1. TiAl<sub>2</sub> (Cmmm, #65), +2.25% biaxial strain in (100), no Poisson relaxation: HSE06 density of states within about 0.2 eV of the Fermi level 0.311 states/eV per atom, energy relative to the unstrained cell 13.30 meV/atom, mean in-plane stress, positive in tension 5.773 GPa
2. AgSn (P6<sub>3</sub>/mmc, #194): r2SCAN density of states within about 0.2 eV of the Fermi level 0.352 states/eV per atom, mean Fermi velocity 11.89 10⁵ m/s, energy relative to the CsCl type structure -115.2 meV/atom
3. FeGe2SeTe2 (Immm): r2SCAN (remark: not the ground state) density of states within about 0.2 eV of the Fermi level 0.939 states/eV per atom, spin polarisation near the Fermi level -91.03 %, largest spin moment on one atom 3.400 μB
4. Pb<sub>6</sub>IrO (P-31m, #162): HSE06 density of states within about 0.2 eV of the Fermi level 0.453 states/eV per atom, elastic constant C11 66.10 GPa, elastic constant C12 42.77 GPa, elastic constant C13 25.30 GPa, elastic constant C33 68.95 GPa, elastic constant C44 -1.60 GPa
5. CoAu<sub>5</sub> (C2/m, #12): LDA density of states within about 0.2 eV of the Fermi level 0.916 states/eV per atom, spin polarisation near the Fermi level -69.51 %, largest spin moment on one atom 1.743 μB
6. La<sub>2</sub>FeNiO<sub>6</sub> (R-3, #148): PBEsol density of states within about 0.2 eV of the Fermi level 0.476 states/eV per atom, spin polarisation near the Fermi level -92.31 %, largest spin moment on one atom 2.159 μB
7. CuGaF<sub>4</sub> (P-43m, #215), pressurized to 4 GPa: rev-vdW-DF2 density of states within about 0.2 eV of the Fermi level 1.345 states/eV per atom
8. VRe<sub>2</sub> (Fd-3m, #227): WC density of states within about 0.2 eV of the Fermi level 1.273 states/eV per atom, spin polarisation near the Fermi level -3.43 %, largest spin moment on one atom 0.859 μB
9. L12 TiCo<sub>3</sub> (Pm-3m, #221), biaxial ε<sub>∥</sub> = +1.5%, (110) plane: LDA density of states within about 0.2 eV of the Fermi level 1.414 states/eV per atom, mean Fermi velocity 2.354 10⁵ m/s, largest spin moment on one atom 0.004 μB
10. Ti<sub>3</sub>Nb<sub>3</sub>Ge<sub>2</sub>Si (P-62m, #189): rSCAN density of states within about 0.2 eV of the Fermi level 0.748 states/eV per atom
11. BaCuZnGe<sub>2</sub> (I-4m2, #119): BEEF-vdW density of states within about 0.2 eV of the Fermi level 0.329 states/eV per atom
12. TiW4 (I4/m): r2SCAN+D3(BJ)-ATM+SOC density of states within about 0.2 eV of the Fermi level 0.571 states/eV per atom
13. TiSnS<sub>2</sub>Se<sub>2</sub> (C2/m, #12): rVV10 density of states within about 0.2 eV of the Fermi level 0.266 states/eV per atom, shear modulus (Hill average) 17.71 GPa, Young's modulus (Hill average) 45.85 GPa, Poisson's ratio (Hill average) 0.295
14. LuNb<sub>2</sub>Al<sub>4</sub> (I4/mmm, #139): MVS density of states within about 0.2 eV of the Fermi level 0.371 states/eV per atom
15. TaV<sub>5</sub>C<sub>4</sub> (P4/m, #83): r2SCAN density of states within about 0.2 eV of the Fermi level 0.506 states/eV per atom
16. hexagonal NbB<sub>2</sub>, shear strain of +4.5% between the [1-100] and [11-20] directions: PBEsol density of states within about 0.2 eV of the Fermi level 0.335 states/eV per atom, mean Fermi velocity 8.207 10⁵ m/s, energy relative to the unstrained cell 14.43 meV/atom, shear stress 11.23 GPa
17. Ti<sub>6</sub>O (P-31m, #162), -3.6% biaxial strain in (11-20), no Poisson relaxation: HSE06 density of states within about 0.2 eV of the Fermi level 0.421 states/eV per atom, energy relative to the unstrained cell 47.86 meV/atom, mean in-plane stress, positive in tension -15.29 GPa
18. DyRbSe<sub>2</sub> (R-3m, #166): HSE06 (remark: doubtful: the run may have ended in a false, metastable or unconverged electronic or spin state) density of states within about 0.2 eV of the Fermi level 0.717 states/eV per atom, spin polarisation near the Fermi level -100 %
19. Ti (Cccm, #66): PBEsol density of states within about 0.2 eV of the Fermi level 1.952 states/eV per atom
20. Pt2AgNiSi4 (Pm): PBEsol density of states within about 0.2 eV of the Fermi level 0.321 states/eV per atom
21. Mn<sub>3</sub>N<sub>2</sub> (I4/mmm, #139), under uniaxial strain of +3% in the [001] direction, other dimensions fixed: r2SCAN (remark: not the ground state) density of states within about 0.2 eV of the Fermi level 0.423 states/eV per atom, spin polarisation near the Fermi level -12.78 %, largest spin moment on one atom 3.247 μB; vs experimental value: unstrained Mn3N2 (I4/mmm): ordered moment 3.4 μB (for Mn, 11 K, neutron powder diffraction)
22. AgCo<sub>2</sub>AlTe<sub>4</sub> (I-42m, #121): PBEsol (remark: not the ground state; doubtful) density of states within about 0.2 eV of the Fermi level 0.871 states/eV per atom
23. CoNiW<sub>2</sub>P<sub>4</sub> (P-3m1, #164), pressurized to 4.5 GPa: PBEsol density of states within about 0.2 eV of the Fermi level 0.310 states/eV per atom
24. Pd<sub>7</sub>Li<sub>3</sub> (C2/m, #12): LDA density of states within about 0.2 eV of the Fermi level 0.783 states/eV per atom